Measurements on Na2GeO3 (Cmc21) find a volume of 13.78 Å³/atom (diffraction). Within r2SCAN meta-GGA, orthorhombic Na₂GeO₃ (sodium germanate) (Cmc2₁, No. 36) is found to have a volume of 13.7 Å³/atom.